| Crystal | Space group | Case | Theory | Remark | Computed band-gap energy [eV] | lab value |
|---|---|---|---|---|---|---|
| Fr9SbAs2 | Immm | - | HISS | - | 0.5 | - |
| C8H6ClN | P-1 | - | HSE06+D3 | - | 4.6 | - |
| MoOs3 | Pmmn | +1.5% equibiaxial strain in (100), other strain components zero | OFR2 | - | 0.0 | - |
| TaRh2 | Cmcm | - | r2SCAN | - | 0.0 | - |
| K2PdO2 | Immm | - | DD-r²SCANH | - | 4.1 | - |
| Bi3InSe6 | R-3m | R-3m chemical order, 17% hetero-pairs | HSE06+D3(BJ) | - | 1.0 | Bi1.5In0.5Se3 (alloy, R-3m): band gap 0.6 eV (film, optical) |
| RbNaZnSe2 | C2/c | - | r2SCAN | - | 2.4 | - |
| PbI2 | - | atomically thin sheet, biaxially strained in plane by -1% | HSE06@PBE | - | 3.2 | - |
| C2H6S2 | P2_12_12_1 | [100], [010] shear strain component = +3% | r²SCAN+D3(BJ)-ATM | - | 4.4 | - |
| GeSe2 | P4_12_12 | [100], [001] shear strain component = +1.5% | r2SCAN | - | 1.4 | unstrained GeSe2 (amorphous, glass): optical gap 2.24 eV (approximate) |
| C4H3IN2 | Pnma | - | HSE06+D3(BJ) | doubtful: the cells may differ in a second way, such as a distortion that only some of them made, so their differences needn't come from the stated change | 3.9 | - |
| ordered In0.6Al0.4P0.2Sb0.8 | Cm | [010], [001] shear strain component = +3% | PBEsol | - | 0.2 | - |
| IrSi | P2_1/c | under biaxial strain of +2.4% in the (001) plane | r²SCAN+SOC | - | 0.0 | - |
| La3Cu | Pnma | - | LDA | - | 0.0 | - |
| SrCaAg4Ge2S8 | P222 | - | MN15 | - | 3.0 | - |
| I2Br | C2 | [100] axis strained uniaxially by +0.5% | PBEsol+D3(BJ) | - | 1.1 | - |
| MnFe5Co2 | I4/mmm | - | optPBE-vdW | - | 0.0 | - |
| Co2InAg3Au4 | Amm2 | - | HSE06 | not the ground state | 0.0 | - |
| FeIr6Cu | P4/mmm | constrained to the FePt6Cu lattice | HSE06 | - | 0.0 | - |
| C10H6Tl2F4N4 | C2/m | under 4 GPa | rVV10 | - | 1.3 | - |
| MgGeAs2 | I-42d | at 1 GPa | r2SCAN | - | 1.3 | - |
| MgBi2O4 | C2/m | - | r²SCAN0+SOC | - | 3.9 | - |
| WZ AlAs | - | [0001] axis strained uniaxially by -2% | rSCAN | - | 2.0 | unstrained AlAs (F-43m): band gap 2.16 eV (approximate) |
| SrCa2In4O9 | R32 | - | evGW0@r²SCAN | - | 3.2 | - |
| MgHf5 | P-62m | constrained to the MgAg5 lattice | HSE06 | - | 0.0 | - |
| Ca2TiSnPN3 | Pm | on the lattice of Ca2ZrSnPN3 | HSE06 | - | 0.6 | - |
| Ta6Pd7 | R-3m | - | r2SCAN | - | 0.0 | - |
| IrCu5 | R32 | under biaxial strain of -0.75% in the (10-10) plane | HSE06 | - | 0.0 | - |
| ordered Mg0.5Zn0.5SnSb2 | I-4 | - | HSE06 | - | 0.7 | - |
| Ti5NbC3 | P31m | - | r²SCAN+D3(BJ)+SOC | - | 0.0 | - |
| 4Hb-TaS2 | P6_3/mmc | under biaxial strain of +1% in the (0001) plane | LDA+SOC | - | 0.0 | - |
| Co2NiSn | P4/mmm | - | optB86b-vdW | - | 0.0 | - |